Crystal & Space group & Case & Functional & Remark & Result & measured \\
\hline
perovskite GdScO$_3$ & - & ε$_{biax}$ = +2% in the (001) plane & MACE-MPA-0+D3(BJ) (machine-learned potential) & - & V/N 12.8 Å³/atom & unstrained GdScO3 (Pnma): volume = 12.47 Å³/atom (diffraction) \\
TiO$_2$-II & - & - & Buckingham (force field) & without LO-TO splitting & top zone-centre optical mode 844 cm^-1 & TiO2 (rutile, P42/mnm): highest zone-centre phonon = 826 cm⁻¹ (single crystal, B2g mode) \\
C2 Hf4 N3 Zr1 & Imm2, #44 & - & DFT-PBE & - & a 3.252 Å; lattice constant b 4.588 Å; c lattice constant 16.25 Å; mass per unit volume 11.94 g/cm3; nearest-neighbor distance averaged over all atoms 2.272 Å; min. N–1NN distance 2.254 Å & - \\
Cd4 Se1 Te3 & P-43m, #215 & - & DFT-PBEsol & - & a 6.393 Å; mass per unit volume 5.793 g/cm3; nearest-neighbor distance averaged over all atoms 2.720 Å; min. Cd–1NN distance 2.672 Å; maximum first-shell Cd–neighbour separation r$_{max}$ 2.802 Å & - \\
Ge2 Hf1 Ti1 & R-3m, #166 & - & PET-OMat-S (machine-learned potential) & - & elastic stiffness coefficient c$_{44}$ 71.85 GPa; VRH Poisson's ratio 0.357; speed of sound (longitudinal, polycrystalline) 4.284 km/s; transverse elastic wave velocity in the polycrystal 2.020 km/s; Debye temperature (elastic) 254.6 K & - \\
Ge1 O4 Sn1 & Cmmm, #65 & ε$_{biax}$ = +2% in the (001) plane & SevenNet-l3i5 (machine-learned potential) & - & lowest zone-center optical phonon frequency (negative if imaginary) 135.6 cm^-1 & - \\
Ge2 Si1 Ta3 & P-3m1, #164 & - & PET-OMAD-S (machine-learned potential) & - & V/N 17.3 Å³/atom & - \\
Pb4 S3 Se1 & R-3m, #166 & -0.8% [0001] uniaxial strain & DFT-PBE & - & lowest zone-center optical phonon frequency (negative if imaginary) 30.38 cm^-1 & - \\
Na3 S3 Sb1 Se1 & R3m, #160 & ε$_{biax}$ = -1.5% in the (0001) plane & DFT-r2SCAN & - & a 9.926 Å; c lattice constant 6.643 Å; mass per unit volume 3.216 g/cm3; nearest-neighbor distance averaged over all atoms 2.576 Å; min. S–1NN distance 2.337 Å; maximum first-shell S–neighbour separation r$_{max}$ 2.337 Å & - \\
Hf1 S8 Sn3 & - & 2D sheet, biaxial strain ε$_∥$ = -1% & DFT-PBE & - & electron affinity χ 5.84 eV & - \\
HfTiNb2N4 & P2/m & +1.5% biaxial strain in the (001) plane & DFT-PBEsol & - & D(E) averaged from about 0.2 eV below to about 0.2 eV above E$_F$ 0.402 states/eV per atom; energy difference ΔE with respect to the unstrained lattice 6.821 meV atom⁻¹; average in-plane stress (σ$_{xx}$ + σ$_{yy}$)/2 (tensile > 0) 7.027 GPa & - \\
Cd4 S3 Te1 & P-43m, #215 & +2.4% [111] uniaxial strain & DFT-PBEsol & - & electron effective mass m* 0.08 m0 & - \\
Co2 Fe2 Ni1 Pt1 & P4mm, #99 & - & EAM (force field) & - & elastic stiffness coefficient c$_{44}$ 123.1 GPa & - \\
Nb3 O8 Ta1 & C2/m, #12 & -2% [100] uniaxial strain & DFT-PBE & - & a 9.738 Å; lattice constant b 5.852 Å; c lattice constant 5.024 Å; mass per unit volume 6.817 g/cm3; nearest-neighbor distance averaged over all atoms 2.024 Å; min. O–1NN distance 2.014 Å & - \\
Ge1 O2 Sn1 & Cm, #8 & - & rVV10 & - & calculated direct band gap 1.778 eV & - \\
Sb2RuFeO6 & R3 & - & CHGNet 0.3.0 (machine-learned potential) & - & lowest zone-center optical phonon frequency (negative if imaginary) -58.44 cm^-1 & - \\
Ag1 Au1 & R-3m, #166 & - & DFT (LDA) & - & ΔE$_f$ -0.04 eV/atom & Ag0.5Au0.5 (alloy, Fm-3m): formation enthalpy = -0.95 kcal/mol (solid solution) \\
Fe1 Ga1 O6 Sb2 & R3, #146 & - & DFT-HSE06 & - & calculated band gap E$_g$ 2.77 eV & - \\
O4 Ti1 Zr1 & P-4m2, #115 & - & DFT-PBE & - & a 3.513 Å; c lattice constant 5.283 Å; mass per unit volume 5.173 g/cm3; nearest-neighbor distance averaged over all atoms 1.988 Å & O4 Ti1 Zr1 (orthorhombic, Pbcn): density = 5.06 g/cm³ \\
InGaAlP3 & Imm2 & - & DFT-PBEsol & - & hole effective mass (harmonic mean over directions) 0.231 m0 & - \\
Al1 In5 P6 & P-4m2, #115 & external pressure of 1.5 GPa & DFT-PBEsol & - & a 4.082 Å; c lattice constant 17.28 Å; mass per unit volume 4.539 g/cm3; nearest-neighbor distance averaged over all atoms 2.486 Å; min. In–1NN distance 2.519 Å; maximum first-shell In–neighbour separation r$_{max}$ 2.528 Å & - \\
In1 Ni2 Sb1 & P2$_1$, #4 & - & DFT (LDA) & - & D(E) averaged from about 0.2 eV below to about 0.2 eV above E$_F$ 0.488 states/eV per atom & - \\
Cu2 Se1 Te1 & P-6m2, #187 & - & revPBE & without LO-TO splitting & top zone-centre optical mode 156 cm^-1 & - \\
Ru & - & - & DFT-PBEsol & - & lowest zone-center optical phonon frequency (negative if imaginary) 204.8 cm^-1 & - \\
In1 S1 & - & 2D sheet, lattice parameters set to InSe values & DFT (LDA) & - & electron affinity χ 5.48 eV & - \\
Ge1 Si1 & Cm, #8 & ε$_{biax}$ = -0.8% in the (001) plane & DFT-PBE & - & energy difference ΔE with respect to the unstrained lattice 1.746 meV atom⁻¹; average in-plane stress (σ$_{xx}$ + σ$_{yy}$)/2 (tensile > 0) -1.535 GPa & - \\
Ag1 Pt1 Ru2 & P3m1, #156 & external pressure of 8 GPa & SCAN & - & calculated band gap E$_g$ 0.00 eV & - \\
Bi1 Li5 O1 & F-43m, #216 & - & DFT-r2SCAN & - & electron effective mass m* 0.09 m0 & - \\
As7 K2 Ni12 & P-6, #174 & - & DFT-PBE & - & largest atomic spin magnetic moment 0.000 Bohr magnetons & - \\
TaP & I41md & - & RPBE & - & calculated band gap E$_g$ 0.00 eV & band gap = 0 eV (metallic, no gap) \\
TiTaMo4 & Amm2 & +2.4% uniaxial strain along [001] & EAM (force field) & - & V/N 16.4 Å³/atom & - \\
Ge1 O6 Ti2 Zn1 & R3, #146 & - & DFT-PBE & - & elastic stiffness coefficient c$_{33}$ 140.4 GPa; elastic stiffness coefficient c$_{44}$ 19.31 GPa; VRH Poisson's ratio 0.390; speed of sound (longitudinal, polycrystalline) 6.019 km/s; transverse elastic wave velocity in the polycrystal 2.555 km/s; Debye temperature (elastic) 382.4 K & - \\